Computed values

vdW-DF-cx gives cobalt fluoride (CoF) (Fm-3m, #225) (external pressure of 10 GPa) a net magnetization of 1.08 μB per atom. LDA predicts that tungsten molybdenum rhenium sulfide (W2MoReS8) (P-6m2, #187) ([1-100], [0001] shear strain component = +4.5%) has a net magnetization of 0.00 μB per atom. PBE gives chromium platinum telluride (CrPtTe4) (P2/m, #10) (external pressure of 8 GPa) a net magnetization of 0.47 μB per atom. r2SCAN predicts that Fe3Ni5 intermetallic (Pmm2, #25) has a net magnetization of 1.51 μB per atom. In experiments on Fe3Sn (P63/mmc), the net moment is 1.7 μB/atom (at 2 K, by SQUID magnetometry, on a single crystal). PBE predicts that hexagonal Fe3Sn (magnetic moments reversed on every other (0001) plane) has a net magnetization of 0.00 μB per atom. LAK predicts that FePtNi6 intermetallic (P4/mmm, #123) has a net magnetization of 1.02 μB per atom. PBE+U gives calcium iron manganese oxide (CaFe2Mn2O8) (C2/m, #12) a net magnetization of 0.00 μB per atom. HSE06 predicts that rubidium yttrium chromium oxide (RbYCr2O6) (P4/mmm, #123) (magnetic moments reversed on every other (001) plane) has a net magnetization of 0.01 μB per atom. PBE gives EuPd2Ge2 (P4/nmm) (at 12 GPa) a net magnetization of 1.36 μB per atom. PBE+D3(BJ) gives AlVO2Se2 (P-6m2) (at 2 GPa) a net magnetization of 0.07 μB per atom. LAK gives potassium copper chromium nitride (KCuCrN2) (P-4m2, #115) (in the KCuWN2 lattice) a net magnetization of 0.40 μB per atom. PBE gives Mn3Fe3Sn2 (P-6m2) (-1.5% biaxial strain in the (0001) plane) a net magnetization of 1.49 μB per atom. PBEsol predicts that Fe2PtCo intermetallic (Pmmm, #47) (in the Fe2PtPd lattice) has a net magnetization of 1.89 μB per atom. In experiments on unstrained Fe0.5Ni0.5 (alloy, Fm-3m), the saturation moment per atom is 1.69 μB (experimental value quoted from Swartzendruber et al.). r2SCAN predicts that NiFe intermetallic (P-6m2, #187) (-2.4% strain applied along the [1-100] axis) has a net magnetization of 1.68 μB per atom. PBEsol gives Fe4Co (R-3m) a net magnetization of 2.35 μB per atom. PBE gives MnCoB2P2 (Pm, #6) a net magnetization of 0.20 μB per atom. PBE+rVV10L predicts that WFe intermetallic (Cmmm, #65) has a net magnetization of 0.00 μB per atom. r²SCAN+rVV10 gives manganese zinc oxide (MnZnO2) (I4_1/amd, #141) a net magnetization of 1.25 μB per atom. PBE predicts that Fe3Co2Ni (P4/mmm) has a net magnetization of 2.03 μB per atom. PBEsol predicts that FeNi7 intermetallic (Cmmm, #65) has a net magnetization of 0.86 μB per atom. When BiFeO3 (perovskite) is measured, the saturation moment per atom is 0.01 μB (in a saturating field, 5 K, weak ferromagnetism of canted antiferromagnet, epitaxial film, SQUID magnetometry). PBEsol gives bismuth iron oxide (BiFeO3) (R3c, #161) (moments aligned ferromagnetically) a net magnetization of 0.64 μB per atom. PBE gives LaAgV2O6 (P4/mmm) (at 8 GPa) a net magnetization of 0.13 μB per atom. r2SCAN predicts that WVO4 (Cmmm) has a net magnetization of 0.36 μB per atom. PBE+U gives calcium cobalt tin oxide (Ca2CoSn2O7) (P-42_1m, #113) a net magnetization of 0.00 μB per atom.